PET-OMat-S (machine-learned potential) gives HfPdSb (space group P-62m) a mean atomic volume of 19.8 Å^3/atom.

PBEsol gives BiTaSe4 (space group Pnna) a mean atomic volume of 25.7 Å^3/atom.

optB88-vdW predicts that SiO2 (space group P6222) has a mean atomic volume of 13.8 Å^3/atom. When SiO2 (P6222) is measured, the volume is 13.23 Å³/atom (diffraction).

r²SCAN gives AgPSe (space group Pnma) (-1.6% biaxial strain in the (001) plane) a mean atomic volume of 22.4 Å^3/atom.

rMS-RPBEl predicts that Nb3Ir (space group Pm-3n) (+1.2% biaxial strain in the (111) plane) has a mean atomic volume of 17.1 Å^3/atom. In the lab, unstrained Nb3Ir (Pm-3n) shows a volume of 16.92 Å³/atom (diffraction).

EAM (force field) predicts that Mo2Ni3Au3 (space group Pmmn) (remark: doubtful: it relaxed to a cell whose proportions differ from the given one's by over 8%) has a mean atomic volume of 14.9 Å^3/atom.

r²SCAN gives Pb2Mg3SnS6 (space group P3m1) a mean atomic volume of 21.7 Å^3/atom.

HSE06 predicts that thoreaulite (Ta2SnO6) (+1% uniaxial strain parallel to [010]) has a mean atomic volume of 13.0 Å^3/atom. Experimentally, unstrained Ta2SnO6 (Cc) has a volume of 12.85 Å³/atom (diffraction).